First-principles data

- TaGe2Sb (space group R3m, no. 160), +1% biaxial strain in the (0001) plane: PBE volume 22 Å³ per atom
- barium zirconium titanium oxide (Ba2ZrTiO6) (space group Fm-3m, no. 225), -1.5% uniaxial strain along [110]: AM05 volume 13 Å³ per atom
- CdHgSSe (space group R3m, no. 160): LDA volume 26 Å³ per atom
- Al4SbPAs2 (space group Pm, no. 6), -1% biaxial strain in the (001) plane: PBE volume 24 Å³ per atom
- GeF2 (space group P4_2/mnm, no. 136): rev-vdW-DF2 volume 16 Å³ per atom [measured: GeF2 (P212121): volume 16.73 Å³/atom (diffraction)]
- strontium zirconium tin oxide (Sr3Zr2SnO9) (space group P4/mmm, no. 123), at 3 GPa: PET-OMat-S (machine-learned potential) volume 14 Å³ per atom
- L12 Fe3Pd (space group Pm-3m), spins ferromagnetic: PBEsol volume 12 Å³ per atom [measured: Fe3Pd (Pm-3m): volume 13.91 Å³/atom (diffraction)]
- Ag9InSnBi intermetallic (space group P3m1, no. 156), +2% biaxial strain in the (0001) plane: PBE volume 20 Å³ per atom
- NbSiCSn (space group P3m1): PBE volume 19 Å³ per atom
- lanthanum yttrium aluminum oxide (La2YAl3O9) (space group Cmmm, no. 65), at 3 GPa: PET-OMat-S (machine-learned potential) volume 11 Å³ per atom
- CsSr2AsI2 (space group P-6m2): PBEsol volume 40 Å³ per atom
- VGeSi (space group F222, no. 22): PBE volume 14 Å³ per atom
- aluminum gallium arsenide (Al3GaAs4) (space group P-43m, no. 215), +3% biaxial strain in the (111) plane: PBE volume 25 Å³ per atom
- beta-Si3N4 (space group P63/m), started as P63/m: vdW-DF-C09 volume 11 Å³ per atom [measured: volume 10.42 Å³/atom (diffraction)]
- Se (space group P3_121, no. 152): r2SCAN+D4 (remark: doubtful: it relaxed to a cell whose proportions differ from the given one's by over 8%) volume 27 Å³ per atom [measured: volume 26.10 Å³/atom (diffraction)]
- titanium niobium oxide (TiNbO4) (space group I-4m2, no. 119): vdW-DF volume 13 Å³ per atom
- silver chromium oxide (AgCrO2) (space group C2/m, no. 12), +1.5% biaxial strain in the (010) plane: PBEsol volume 12 Å³ per atom [measured: unstrained AgCrO2 (R-3m): volume 11.90 Å³/atom (diffraction)]
- cadmium chromium oxide (Cd2CrO4) (space group I4/mmm, no. 139): PBE volume 12 Å³ per atom
- iron palladium arsenide (FePdAs) (space group P-62m, no. 189): MACE-MPA-0 (machine-learned potential) (remark: not the ground state) volume 14 Å³ per atom
- niobium cobalt nickel silicide (Nb3CoNi4Si4) (space group Pm, no. 6): PET-OMat-S (machine-learned potential) volume 13 Å³ per atom
- Ga2BAl3N6 (space group P31m, no. 157): PBEsol volume 10 Å³ per atom
- lead cadmium hydride (PbCdH4) (space group P4/mmm, no. 123): optB88-vdW volume 13 Å³ per atom
- CuSb2GaSe5 (space group P3m1): PBE+D3(BJ) volume 22 Å³ per atom
- Zr4Nb2C3N3 (space group P-3m1, no. 164), +3.6% uniaxial strain along [11-20]: PET-OMat-S (machine-learned potential) volume 12 Å³ per atom